Calculated properties

In experiments on As2Te3 (C2/m), the bulk modulus is 24 GPa (powder, high-pressure X-ray diffraction). Within r2SCAN+D4, As2Te3 (P21/c) is found to have a bulk modulus of 18 GPa.
O4TcTi (P1) was studied in r2SCAN+U, where its bulk modulus equals 241 GPa.
Within r2SCAN, MnNb11O12 (I4/mmm) is found to have a bulk modulus of 244 GPa.
Within r2SCAN+U, As2Cu2MnO8Zn (P-1) is found to have a bulk modulus of 102 GPa.
CuIn2NaTe4 (I-4) was studied in r2SCAN+rVV10, where its bulk modulus equals 38 GPa.
Mn3O6Te (R3) was studied in r2SCAN+U, where its bulk modulus equals 147 GPa.
Ce3Pr (Pm-3m) was studied in r2SCAN, where its bulk modulus equals 15 GPa.
Y2(CN2)3 (R-3c) was studied in r2SCAN, where its bulk modulus equals 80 GPa.
ScFeRu2 (Fm-3m) was studied in r2SCAN, where its bulk modulus equals 185 GPa.
Within r2SCAN, Cl2Cs2I4Pt (C2/m) is found to have a bulk modulus of 9 GPa.
Cd2CuNiZn2 (Amm2) was studied in r2SCAN+rVV10, where its bulk modulus equals 118 GPa.
Ag10Cu8Mg2O15 (I41/a) was studied in r2SCAN+rVV10, where its bulk modulus equals 125 GPa.